DFT results

We ran DFT-PBEsol on tin germanide (SnGe2) in #164 (biaxial ε∥ = -1%, (0001) plane) and found that its density of states within about 0.2 eV of the Fermi level is 0.056 states/eV per atom, its energy relative to the unstrained cell is 2.140 meV/atom and its mean in-plane stress, positive in tension is -1.323 GPa. We ran DFT-PBEsol on Ac4Se3SBr4 in #121 and found that its transverse speed of sound in a polycrystal is 1.508 km/s, its elastic Debye temperature is 158.6 K and its hole mass (harmonic mean over directions) is 0.717 m_e. We ran DFT-PBEsol on intermetallic MnNi5 in #65 (shear strain of +1.12% between the [100] and [010] directions) (remark: without LO-TO splitting) and found that its highest zone-center phonon frequency is 292 cm⁻¹. We ran WC on strontium lanthanum silver germanide (SrLaAgGe) in #216 (remark: doubtful) and found that its density of states within about 0.2 eV of the Fermi level is 0.434 states/eV per atom and its mean Fermi velocity is 3.264 10⁵ m/s. We ran DFT (LDA) on ordered Rb0.5K0.5Br in #225 and found that its volume is 29.6 Å³ per atom. We ran SCAN+rVV10 on chalcopyrite CdGeP2 (biaxial ε∥ = -1%, (001) plane) and found that its volume is 22.0 Å³ per atom. In experiments on unstrained CdGeP2 (I-42d), the volume is 22.15 Å³/atom (diffraction). We ran HISS on strontium calcium magnesium phosphide (SrCaMgP2) in #36 and found that its hole mass (harmonic mean over directions) is 0.499 m_e. We ran HISS on hafnium molybdenum carbide (HfMo3C4) in #65 and found that its density of states within about 0.2 eV of the Fermi level is 0.384 states/eV per atom, its shear modulus (Hill average) is 224.3 GPa, its Young's modulus (Hill average) is 557.0 GPa, its Poisson's ratio (Hill average) is 0.241, its longitudinal speed of sound in a polycrystal is 8.036 km/s and its transverse speed of sound in a polycrystal is 4.692 km/s. When Sr4HfGe3O12 in P-1 (on the lattice of Ca4HfGe3O12) is calculated with evGW0@r2SCAN, the calculated smallest direct gap is 5.657 eV. When yttrium aluminum oxide (Y3AlO) in #221 is calculated with PET-OMAD-S (machine-learned potential), the shear modulus (Hill average) is 55.35 GPa, the Young's modulus (Hill average) is 135.9 GPa, the elastic constant C11 is 153.3 GPa, the elastic constant C12 is 48.19 GPa, the elastic constant C44 is 57.30 GPa and the Poisson's ratio (Hill average) is 0.228. We ran DFT-HSE06 on ordered Cd0.5Zn0.5Te in #160 (shear strain of +4.5% between the [1-100] and [0001] directions) and found that its calculated band gap is 1.60 eV. We ran MACE-MPA-0 (machine-learned potential) on Eu4Sb2O in #139 (remark: without LO-TO splitting) and found that its highest zone-center phonon frequency is 260 cm⁻¹. When niobium sulfide (Nb3S2) in #139 is calculated with rVV10, the elastic constant C33 is 53.24 GPa, the elastic constant C44 is 23.90 GPa and the Poisson's ratio (Hill average) is 0.223. We ran AM05 on SrMg2PtSn in Fmm2 and found that its calculated band gap is 0.00 eV. We ran DFT-PBEsol on Rb3K3TeS2Se3 in R3 and found that its bulk modulus is 16 GPa. When intermetallic HfPdCuSn in #216 is calculated with DFT (LDA), the volume is 16.2 Å³ per atom.